Simulation summary

Q: What does SevenNet-l3i5 (machine-learned potential) give for CuPt-ordered InAs<sub>0.5</sub>Sb<sub>0.5</sub> in R3m?
A: The formation energy is -0.2 eV per atom.

Q: What does r²SCAN+D4 give for MgKSb in P4/nmm?
A: The calculated band gap is 1.7 eV.

Q: What does PBE give for FeCo<sub>2</sub>CSn in P4/mmm (strained +3.38% in shear between [001] and [110])?
A: The net magnetic moment is 0.5 μB per atom.

Task: estimate the PBE result for ordered Ge<sub>0.75</sub>Si<sub>0.25</sub> in P6<sub>3</sub>mc (remark: doubtful: the gap is so narrow that the bands may be crossed or inverted).
Answer: calculated band gap 0.1 eV

Q: What does PBEsol give for FeMn<sub>2</sub>Te<sub>3</sub> in R-3c ((0001) plane strained biaxially by +1.5%) (remark: doubtful)?
A: The density of states within about 0.4 eV of the Fermi level is 1.062 states/eV per atom, the spin polarisation near the Fermi level is -38.52 % and the energy relative to the unstrained cell is 2.360 meV/atom.

Q: What does PBE give for alpha′-CoFe?
A: The volume is 11 Å³ per atom.
In experiments on CoFe (Pm-3m), the volume is 11.66 Å³/atom (diffraction).

Q: What does PBEsol give for NiFe<sub>3</sub>B<sub>2</sub> in Fmm2 (+2% equibiaxial strain in (001), other strain components zero)?
A: The net magnetic moment is 1.0 μB per atom.

Task: estimate the PBE result for W<sub>3</sub>Ta<sub>2</sub>N<sub>5</sub> in P-6m2.
Answer: density 15.40 g/cm³, mean distance to the nearest neighbour 2.206 Å, lattice constant a 2.908 Å, lattice constant c 14.48 Å and mean distance from the Ta site to its 6 nearest neighbours 2.222 Å

Task: estimate the HSE06 result for AlBaSiH in P3m1 (-2.4% equibiaxial strain in (0001), other strain components zero).
Answer: calculated smallest direct gap 1.930 eV

Q: What does BKS (force field) give for rutile-type silicon dioxide (+2.4% [110] uniaxial strain)?
A: The energy relative to the unstrained cell is 7.951 meV/atom and the uniaxial stress, positive in tension is 13.47 GPa.

Q: What does GFN1-xTB (tight binding) give for Ni<sub>5</sub>Co<sub>3</sub>Si<sub>8</sub> in Pm (+2% uniaxial deformation along [001], cell otherwise fixed)?
A: The energy relative to the unstrained cell is 2.658 meV/atom and the uniaxial stress, positive in tension is 3.062 GPa.

Task: estimate the r2SCAN result for Ca4CSeI2 in C2/m.
Answer: hole mass (harmonic mean over directions) 2.067 m_e

Task: estimate the rev-vdW-DF2 result for W<sub>2</sub>Al in Fmmm.
Answer: density of states within about 0.2 eV of the Fermi level 0.534 states/eV per atom and mean Fermi velocity 5.628 10⁵ m/s

Q: What does SevenNet-l3i5 (machine-learned potential) give for CuPt-ordered In<sub>0.5</sub>Ga<sub>0.5</sub>Sb in R3m?
A: The bulk modulus is 32 GPa.

Q: What does PBE+D3(BJ) give for Hf2ZrS6 in C2/m (+0.5% biaxial strain in the (001) plane)?
A: The lattice constant a is 18.85 Å, the lattice constant b is 3.630 Å, the lattice constant c is 5.730 Å, the density is 5.426 g/cm³, the mean distance to the nearest neighbour is 2.541 Å and the shortest distance from Hf to its first shell of neighbours is 2.538 Å.

Q: What does SevenNet-l3i5 (machine-learned potential) give for InAgAu<sub>2</sub> in P-6m2 (remark: without LO-TO splitting)?
A: The highest zone-center phonon frequency is 162 cm⁻¹.